Within LDA, GeO4Si in Cmmm is found to have a volume of 8.4 Å³/atom.

Within CHGNet 0.3.0 (machine-learned potential), O2PbV in R-3m is found to have a volume of 15.0 Å³/atom.

KPZn in P63/mmc was studied in MACE-MPA-0 (machine-learned potential), where its volume equals 25.4 Å³/atom. Experimentally, KPZn (P63/mmc) has a volume of 24.48 Å³/atom (diffraction).

Within PBEsol, CuRhScZn in F-43m is found to have a volume of 14.5 Å³/atom.

Within LDA, AsPdSc in F-43m is found to have a volume of 18.0 Å³/atom.

Within rMS-RPBEl, Ru2Si in P-62m is found to have a volume of 13.4 Å³/atom.

Ba2O6SeZn in Fm-3m (+2.4% (001) biaxial strain) was studied in PET-MAD-S 1.6+D3(BJ) (machine-learned potential), where its volume equals 12.7 Å³/atom.

Within LDA, Al3GaN2Sb2 in Cmm2 is found to have a volume of 18.1 Å³/atom.

Within PET-OMAD-S (machine-learned potential), O8P2SrTa in C2/m (-1% (001) biaxial strain) is found to have a volume of 13.4 Å³/atom.

Be2STe3Zn2 in Cm was studied in PBEsol, where its volume equals 22.5 Å³/atom.

Cs3RbLi2P2 in Pm (-3% uniaxial strain along [100]) was studied in r2SCAN, where its volume equals 34.4 Å³/atom.

Ge5Sn3 in P-43m was studied in PET-MAD-S 1.6 (machine-learned potential), where its volume equals 27.5 Å³/atom.

CHf3Si in Pm-3m was studied in HSE06, where its volume equals 17.1 Å³/atom.

Within r2SCAN, KRb3S2 in P-4m2 is found to have a volume of 37.9 Å³/atom.

GaN4Sc2Y in R3m was studied in PBEsol, where its volume equals 11.5 Å³/atom.

NaKF2 in R-3m was studied in LDA, where its volume equals 14.2 Å³/atom.

MgInZr8Ag2 in I4/mmm was studied in PBEsol (remark: doubtful: it relaxed to a cell whose proportions differ from the given one's by over 8%), where its volume equals 21.1 Å³/atom.

cubic CaZrF6 in Fm-3m was studied in AM05, where its volume equals 19.1 Å³/atom.

Na2SSe3SnZr in Pm was studied in r2SCAN, where its volume equals 24.2 Å³/atom.

Within MACE-MPA-0 (machine-learned potential), Al3Cu2NiZr3 in P-62m is found to have a volume of 16.4 Å³/atom.

RbMg4Sb3 in R-3m was studied in vdW-DF-C09, where its volume equals 31.0 Å³/atom.

Cu3O5Sr2 in Cmmm was studied in r2SCAN, where its volume equals 13.1 Å³/atom.

AlAs6GaIn4 in P3m1 was studied in SCAN+rVV10, where its volume equals 26.2 Å³/atom.

Within PBEsol, F4O2Rb2Te in I4/m (-2.4% strain applied along the [001] axis) is found to have a volume of 19.2 Å³/atom.